With r2SCAN meta-GGA, we obtain for B2 NiMn a net magnetic moment of 2.4 μB/atom.
Calculations on rhombohedral Lu2Se3 (lutetium selenide) (R-3c, #167) with DFT-LDA yield a calculated smallest direct gap of 2.098 eV.
With r2SCAN+D3(BJ), we obtain for rhombohedral ordered Cd0.5Mg0.5SnO3 (R3, #146) a mean electron effective mass of 0.24 m_e.
Calculations on Ga3AlP2Sb2 (Amm2) with DFT (PBE) (remark: without LO-TO splitting) yield a highest zone-center phonon frequency of 368 cm-1.
With HSE06@PBE, we obtain for trigonal Pb3HfZr2O9 (lead hafnium zirconium oxide) (P3m1, #156) (biaxial ε_∥ = +3%, (0001) plane) a calculated smallest direct gap of 4.030 eV.
With DFT (PBEsol), we obtain for Ga5As2Sb3 (R3m) (-1% biaxial strain in the (0001) plane) a volume of 26 Å³/atom.
With DFT (PBE), we obtain for tetragonal CaMnBi2 intermetallic (I-4m2, #119) a largest spin moment on one atom of 3.978 μB. Experimentally, CaMnBi2 (P4/nmm) has an ordered moment of 3.73 μB (for Mn, 10 K, neutron powder diffraction).
With r2SCAN meta-GGA, we obtain for orthorhombic Sr2BiTaO6 (strontium bismuth tantalum oxide) (Pmm2, #25) (P = 6 GPa) (remark: doubtful) a mean electron effective mass of 1.27 m_e.
Calculations on hexagonal BN (biaxial ε_∥ = -1%, (0001) plane) with GW (G₀W₀@PBE) yield a calculated band gap of 5.2 eV. When unstrained BN (h-BN, P63/mmc) is measured, the band gap is 5.97 eV (approximate).
With PET-OMat-S (machine-learned potential), we obtain for CsCl-type GdAg (Pm-3m, #221) a volume of 25 Å³/atom. As measured, GdAg (Pm-3m) has a volume of 24.37 Å³/atom (diffraction).
With r2SCAN meta-GGA, we obtain for Bi2FeScO6 (R3) (on the lattice of Bi2FeAlO6) a net magnetic moment of 0.5 μB/atom.
With DFT-LDA, we obtain for 2H-VSe2 (P63/mmc) (on the lattice of TaSe2) a net magnetic moment of 0.3 μB/atom.
Calculations on tetragonal ZnGaAlSe4 (zinc gallium aluminum selenide) (I-4, #82) (P = 0.5 GPa) with DFT (PBEsol) yield a volume of 23 Å³/atom.
With AM05, we obtain for YGaAl2N4 (Cm) (remark: doubtful: it includes the strain energy of another functional's geometry) a formation energy of -1.2 eV/atom.
Calculations on rhombohedral AuGaAl intermetallic (R-3m, #166) with RPBE yield a density of states within about 0.2 eV of the Fermi level of 0.282 states/eV per atom.
With PET-OMat-S (machine-learned potential), we obtain for monoclinic Ag5CuSn2 intermetallic (P2_1/m, #11) (ε_[001] = -1.2%, uniaxial) an energy relative to the unstrained cell of 0.236 meV/atom and a uniaxial stress, positive in tension of -0.371 GPa.
Calculations on a sheet of GeSb2S4 (on the lattice of GeSb2Se4) with rev-vdW-DF2 (remark: doubtful) yield a work function of 6.4 eV.
Calculations on Sr2FeNiO6 (P4/mmm) with AM05 (remark: doubtful) yield a spin polarisation near the Fermi level of -57.97 %.
Calculations on monoclinic ZrWO5 (zirconium tungsten oxide) (Pm, #6) with PET-MAD-S 1.6 (machine-learned potential) yield a lowest optical phonon at the zone centre (negative if imaginary) of -145.7 cm⁻¹.
With r2SCAN+D3(BJ), we obtain for NbWMo2S8 (Pmm2) (+3% shear strain between [100] and [001]) a mean distance to the nearest neighbour of 2.402 Å, a shortest distance from W to its first shell of neighbours of 2.400 Å and a longest distance from W to its first shell of neighbours of 2.423 Å.
Calculations on rhombohedral Nb3Ta3PtAl intermetallic (R3, #146) with DFT (PBE) yield a density of states within about 0.2 eV of the Fermi level of 1.351 states/eV per atom.
Calculations on TiSnTe4 (P2/m) (-2% uniaxial strain along [010]) with PBE+D3(BJ) yield a density of states within about 0.2 eV of the Fermi level of 0.548 states/eV per atom, an energy relative to the unstrained cell of 2.154 meV/atom and a uniaxial stress, positive in tension of -1.086 GPa.
With PBE+D3(BJ), we obtain for PbSnBi2 (R3m) a formation energy of 0.1 eV/atom.
Calculations on rhombohedral PbSnSTe (R3m, #160) (P = 1 GPa) with DFT-LDA yield a volume of 27 Å³/atom.